Calculated properties

Within PBE, K3BiS4 (potassium bismuth sulfide) in #217 is found to have an enthalpy of formation of -0.77 eV per atom.

Within r2SCAN, Sb2S3 in #5 is found to have a V/N of 31.9 Å^3/atom. As measured, Sb2S3 (Pnma) has a volume of 24.36 Å³/atom (diffraction).

ZnGa2GeN4 in #31 was studied in PBE, where its V/N equals 11.7 Å^3/atom.

intermetallic MoBe in #63 was studied in r2SCAN, where its shear modulus G equals 167 GPa and its elastic modulus equals 401 GPa.